r2SCAN run on Ga6IrSc2 (Cmmm, No. 65) finished: volume per atom = 17.0 Å³/atom
r2SCAN run on CoPdSnTi (F-43m, No. 216) finished: volume per atom = 15.5 Å³/atom
r2SCAN run on Hf4RhZn3 (P4/mmm, No. 123) finished: volume per atom = 17.5 Å³/atom
r2SCAN run on FeGaMn2 (Fm-3m, No. 225) finished: volume per atom = 13.2 Å³/atom
r2SCAN+U run on Mn3O8Rb (C2/m, No. 12) finished: volume per atom = 14.4 Å³/atom
r2SCAN+U run on Eu2Co(BO3)2 (C2/m) finished: volume per atom = 11.3 Å³/atom
r2SCAN run on FeGeMn (Pnma, No. 62) finished: volume per atom = 13.3 Å³/atom
r2SCAN run on BaNi6P2 (P4/mmm, No. 123) finished: volume per atom = 14.8 Å³/atom
r2SCAN run on Fe4Ge6Zr (I-42m, No. 121) finished: volume per atom = 14.8 Å³/atom
r2SCAN+U run on CoF6Ti (C2/m, No. 12) finished: volume per atom = 13.8 Å³/atom
r2SCAN run on Be2F6Zn (C2/c, No. 15) finished: volume per atom = 11.1 Å³/atom
r2SCAN run on InNi9Zr2 (P4/mmm, No. 123) finished: volume per atom = 12.7 Å³/atom
r2SCAN+rVV10 run on BS3Te4Y8 (R-3m, No. 166) finished: volume per atom = 24.6 Å³/atom
r2SCAN run on Y2ZnS4 (Fd-3m) finished: volume per atom = 23.6 Å³/atom
r2SCAN+rVV10 run on In2ScTe4Y (P2/m, No. 10) finished: volume per atom = 31.6 Å³/atom
r2SCAN run on CaIr4Si4Zr (P4/mmm, No. 123) finished: volume per atom = 16.0 Å³/atom
r2SCAN+U run on As2FeO6Sr2 (C2/m, No. 12) finished: volume per atom = 14.3 Å³/atom
r2SCAN run on CaCu6Ga4 (P-6m2, No. 187) finished: volume per atom = 14.9 Å³/atom
r2SCAN+rVV10 run on C18H17BrO4 (P-1, No. 2) finished: volume per atom = 9.5 Å³/atom
r2SCAN+U+rVV10 run on AlBr6KV (P-31c, No. 163) finished: volume per atom = 30.3 Å³/atom
r2SCAN run on CaMg2Au (Cmcm) finished: volume per atom = 23.9 Å³/atom
r2SCAN run on Al2HfMn (P4/mmm, No. 123) finished: volume per atom = 16.6 Å³/atom
r2SCAN run on K3LuSi2O7 (P63/mmc) finished: volume per atom = 15.2 Å³/atom [observed: volume 15.09 Å³/atom (diffraction)]
r2SCAN+U run on Ca2F8V (C2/m, No. 12) finished: volume per atom = 13.1 Å³/atom